DFT results

- Mg4AuTl [I422, No. 97]: rMGGAC average DOS within approximately ±0.2 eV of the Fermi level 0.326 states/eV per atom
- YTlSSe [P-6m2, No. 187], uniaxial strain ∥ [0001]: -3.6%: PBEsol lowest optical phonon frequency at Γ (imaginary shown as negative) 39.56 cm^-1, average electronic part of the relative permittivity 8.243, directionally averaged long-wavelength refractive index 2.871, double refraction (ne − no) 0.102
- wurtzite MgO [P63mc, No. 186]: PBEsol largest normal-mode wavenumber at the simulation cell's Brillouin-zone center 556.6 cm^-1
- La4Ga2SiGe5 [C2]: HSE06 calculated band gap 0.00 eV
- Ba3Ga4O9 [R-3m, No. 166]: r2SCAN density 6.810 g/cc, mean nearest-neighbour distance 2.124 Å, length of lattice vector a 5.578 Å, unit cell dimension c 22.67 Å, mean distance d_avg of the 6 nearest atoms from the Ga site 2.035 Å
- Cu2GeSe3 [Cc, No. 9]: HSE06 (remark: doubtful: the result may owe much to the strain of another method's geometry) calculated minimum direct band gap 0.497 eV; vs experimental value: band gap = 0.81 eV (300 K, optical absorption edge)
- MgZn8 [I4/mmm, No. 139]: PBEsol bulk modulus B0 78 GPa
- Ti6AgGe [P-6m2, No. 187], lattice parameters set to Ti6AgSn values: MS1 (remark: doubtful: the average over energy may be far from the value at the Fermi level itself, and can even change the other way) average DOS within approximately ±0.2 eV of the Fermi level 1.130 states/eV per atom
- double perovskite Ba2ScNbO6: CHGNet 0.3.0 (machine-learned potential) V/N 14.5 Å3/atom
- Lu4SnN2S [P-6m2, No. 187]: HSE06 enthalpy of formation -1.58 eV per atom
- CsLi2F3 [Immm], on the lattice of RbLi2F3: PBEsol εs 7.8
- ordered HfS1.25Te0.75 [Pm, No. 6], uniaxial strain ∥ [100]: +1.6%: r²SCAN+D3(BJ) (remark: without LO-TO splitting) highest Γ-point phonon frequency 315 cm^-1
- CdAg2SnS4 [I-4]: WC calculated minimum direct band gap 0.450 eV
- PbCdSn2Se4 [P2/m, No. 10]: PET-OMAD-S (machine-learned potential) V/N 25.9 Å3/atom
- Cd5ZnSSe5 [R3, No. 146], under biaxial strain of +1% in the (0001) plane, other dimensions fixed: HSE06 mean nearest-neighbour distance 2.551 Å, smallest first-neighbour distance of cadmium 2.555 Å, longest Cd–neighbour distance in the first coordination sphere 2.687 Å
- NaRhSe2 [R3m, No. 160]: TASK direction-averaged hole mass mh (harmonic mean) 1.498 m_0
- Nb2VRh [Ama2, No. 40]: SevenNet-0 (machine-learned potential) Hill shear modulus 34.37 GPa, E_Hill 97.49 GPa, Hill-averaged Poisson ratio 0.418, longitudinal sound velocity vl (polycrystalline) 5.312 km s⁻¹, shear sound speed (polycrystalline) 1.990 km s⁻¹, Debye temperature (elastic) 265.5 K
- CsLi2Bi [Pmmn, No. 59]: SevenNet-0 (machine-learned potential) V/N 33.5 Å3/atom
- Hf2Ti3Ir [R-3m, No. 166]: r2SCAN (remark: without LO-TO splitting) highest Γ-point phonon frequency 354 cm^-1
- CaAgGa3 [I-4m2]: HSE06 calculated band gap 0.00 eV
- ordered Sc0.25Ga0.25Al0.5N [P3m1, No. 156], uniaxial strain ∥ [0001]: +1%: r²SCAN+D3(BJ)-ATM V/N 11.6 Å3/atom
- Ti2ZrAl5 [I4/mmm, No. 139]: PET-OMAD-S (machine-learned potential) V/N 16.4 Å3/atom
- AuAlTe2 [I-42d]: vdW-DF2 (remark: without LO-TO splitting) highest Γ-point phonon frequency 271 cm^-1
- Cu3Co4Ge2 [P-3m1, No. 164]: r2SCAN (remark: doubtful) enthalpy of formation 0.07 eV per atom
- CaLaSe2 [P4/mmm, No. 123]: SG4 enthalpy of formation -1.97 eV per atom
- Pt10InSn [C2/m, No. 12]: HSE06 average DOS within approximately ±0.4 eV of the Fermi level 0.612 states/eV per atom, largest normal-mode wavenumber at the simulation cell's Brillouin-zone center 189.9 cm^-1, energy relative to the composition-weighted average of Pt5In and Pt5Sn in their C2/m forms -2.854 meV/atom
- half-Heusler MgPtSb: PBEsol average DOS within approximately ±0.2 eV of the Fermi level 0.415 states/eV per atom, mean Fermi velocity ⟨vF⟩ 8.022 10⁵ m/s, orientationally averaged unscreened plasma frequency 6.133 eV, orientationally averaged ρλ figure of merit 11.49 10⁻¹⁶ Ω m²
- Nb4N2PAs [P-6m2]: r2SCAN V/N 13.8 Å3/atom
- BaBi [P-6m2]: PET-OMAD-S (machine-learned potential) lowest optical phonon frequency at Γ (imaginary shown as negative) 52.84 cm^-1
- SrMgPtGe2 [I-4m2, No. 119]: WC average DOS within approximately ±0.2 eV of the Fermi level 0.336 states/eV per atom
- La3Cu [P4/mmm, No. 123]: r2SCAN calculated band gap 0.00 eV
- Al4AsS3 [I4/mmm, No. 139]: optPBE-vdW average DOS within approximately ±0.2 eV of the Fermi level 0.337 states/eV per atom